First-principles data

compound; space group; system; method; remark; computed E_g^dir [eV]; experiment
tetragonal perovskite BaTiO3; -; uniaxial [001] strain of -2%; GW (G0W0@LDA); -; 3.839; unstrained BaTiO3 (P4mm): smallest direct gap 3.05 eV (298 K, optical absorption)
KLiHI; P4mm; -; MS2; -; 4.394; -
TiSiO4; #216; -0.75% (001) biaxial strain; LAK; -; 4.816; -
BaNCTeCl; #11; -1.2% (100) biaxial strain; mBJ; -; 3.237; -
M'-LuTaO4; -; uniaxial [010] strain of +1%; HSE06@PBE; -; 6.373; -
NbVO5; #31; -; PBE0; -; 4.347; -
HfSiO4; #65; -; GW (G0W0@PBE); -; 3.673; -
LaYO3; P3m1; +2.4% uniaxial strain along [1-100]; LAK; -; 4.926; -
BeY3PS4; #215; -; PBEsol; -; 1.663; -
geikielite (MgTiO3); -; -; PBEsol+U; -; 3.866; band gap 3.7 eV (geikielite)
Cd2ZnCl6; #12; with the lattice vectors of Mg2ZnCl6; optB88-vdW; -; 4.022; -
ordered Sc0.5In0.5N; #123; uniaxial [100] strain of -1%; HSE06; -; 2.085; -
ScAl2N3; #186; -; PBEsol; -; 3.192; -
ordered Mo0.5W0.5S2; #12; -1% (100) biaxial strain; PBE+D3(BJ); -; 1.495; unstrained Mo0.5W0.5S2 (alloy, P63/mmc): smallest direct gap 1.92 eV (80 K, reflectance)
GeBiSb3Te7; #156; uniaxial [1-100] strain of -1.6%; PBE0@PBE; doubtful: the step to a band edge, which was taken from another method's bands, may not hold here; 0.764; -
Li2TaVO6; #146; -; GW (G0W0@PBE); -; 4.154; -
In6TeS5; -; isolated sheet; HSE06@PBE; -; 2.800; -
ordered Cd0.625Zn0.375S0.5Se0.5; #8; -; PBEsol; -; 0.684; -
MoS3; -; isolated sheet; HSE06; doubtful: the cells may differ in a second way, such as a distortion that only some of them made, so their differences needn't come from the stated change; 2.240; -
ordered Sn0.5Ge0.5Se0.5Te0.5; #31; uniaxial [100] strain of +1.5%; rev-vdW-DF2; -; 0.455; -
ordered Si0.5Ge0.5; #156; biaxially strained by +2% in the (10-10) plane, cell otherwise fixed; GW (G0W0@LDA); -; 1.021; -
MgGeSb2; #33; -1% (001) biaxial strain; r2SCANh; -; 1.261; -
cubic NaTaO3; Pm-3m; +1.5% uniaxial strain along [001]; GW (G0W0@PBE); -; 4.185; unstrained NaTaO3 (perovskite, Pnma): band gap 4.0 eV (powder, solid-state synthesis at 850 °C)
LiAg3O2; R-3m; -; HSE06; -; 1.891; -
Sr3Mg3N4; #10; -; r2SCAN; doubtful: the gap is so narrow that the bands may be crossed or inverted; 0.372; -
ferroelectric orthorhombic ZrO2; -; -; PBEsol; -; 3.957; ZrO2 (monoclinic, P21/c): smallest direct gap 5.3 eV (electron energy loss spectroscopy)
K2NiF4-type Sr2SnO4; #139; -; PBE; -; 3.288; Sr2SnO4 (Cmce): optical gap 4.6 eV (roughly, at an unstated temperature, by optical absorption)
W4SSe7; P3m1; -3% uniaxial strain along [11-20], other dimensions held; PBE+D3(BJ); -; 1.314; -
OsSbS; #14; uniaxial [100] strain of +3%; LDA; -; 1.190; unstrained OsSbS (P21/c): band gap 1.2 eV (thermal gap, from data above 700 K, resistivity vs temperature)
WMoS3Te; P3m1; -4.5% biaxial strain in the (0001) plane; HSE06@PBE; -; 1.393; -
LiAlO2; #92; -1.6% (001) biaxial strain; PBE0@PBE; -; 7.309; -
MgSnO2; P4mm; -; PBE+D2; -; 1.949; -